Simulation summary

PET-OMat-S (machine-learned potential) predicts that gadolinium niobate (space group C2/c, no. 15) has a volume of 13.1 Å³ per atom.
HSE06 gives Ba4SbAsBr2 (space group I-4m2, no. 119) a theoretical smallest direct gap of 1.278 eV.
LDA predicts that Fe2NiPd (space group P4/mmm) has a density of states within about 0.2 eV of the Fermi level of 0.626 states/eV per atom, a spin polarisation near the Fermi level of -38.74 % and a largest spin moment on one atom of 2.674 μB.
r2SCAN predicts that C14H8Hg2I4S6 (space group P-1, no. 2) (+2.25% biaxial strain in the (001) plane) has a theoretical smallest direct gap of 2.175 eV.
r2SCAN predicts that Al2Co4MoTa (space group P4/mmm, no. 123) (-0.75% biaxial strain in the (001) plane) has a density of states within about 0.2 eV of the Fermi level of 0.289 states/eV per atom, a spin polarisation near the Fermi level of 93.16 % and a largest spin moment on one atom of 1.242 μB.
r2SCAN+D3(BJ) gives C22H10Cl4N2 (space group P-1) (at 2 GPa) a mean electron mass of 1.50 electron masses.
HSE06+D3(BJ) predicts that C10H12N2O8S2 (space group P-1, no. 2) (at 1.5 GPa) (remark: doubtful: the cell isn't fully relaxed) has a volume of 9.5 Å³ per atom. When C10H12N2O8S2 (P-1) at ambient pressure is measured, the volume is 10.53 Å³/atom (diffraction).
PBEsol gives Al3Cr (space group I4/mmm, no. 139) a bulk modulus of 117 GPa.